[PBEsol] RbKMgH4 (I4mm, No. 107), 5 GPa: atomic volume = 13.8 A^3/atom
[SevenNet-l3i5 (machine-learned potential)] KAg2CuO2 (I4/mmm, No. 139): atomic volume = 17.4 A^3/atom
[HSE06] TaAl2 (Cmmm, No. 65): atomic volume = 16.0 A^3/atom
[PET-OMat-S (machine-learned potential)] rock salt AlN, -1.2% (001) biaxial strain: atomic volume = 8.3 A^3/atom [experiment: unstrained AlN (P63mc): volume 10.43 Å³/atom (diffraction)]
[MS-PBEl] Li2HgGeS2Se2 (C2, No. 5): atomic volume = 23.4 A^3/atom
[rev-vdW-DF2] YVO4 (I41/amd), at 6 GPa: atomic volume = 12.8 A^3/atom [experiment: YVO4 (I41/amd) at ambient pressure: volume 13.28 Å³/atom (diffraction)]
[HSE06] CsNaZnO2 (C2/c, No. 15): atomic volume = 16.7 A^3/atom
[MACE-MPA-0 (machine-learned potential)] C3GeSi10 (R3m, No. 160): atomic volume = 16.4 A^3/atom